Calculated properties

Q: What does GW (G0W0 from PBE) give for hafnium silicate (Cmmm, no. 65)?
A: The calculated smallest direct gap is 3.665 eV.

Q: What does PBEsol give for rutile germanium dioxide (-0.5% biaxial strain in the (001) plane)?
A: The εs is 13.6.
In the lab, unstrained GeO2 (P42/mnm) shows a static permittivity of 14.5 (single crystal, in the basal plane, infrared reflectance).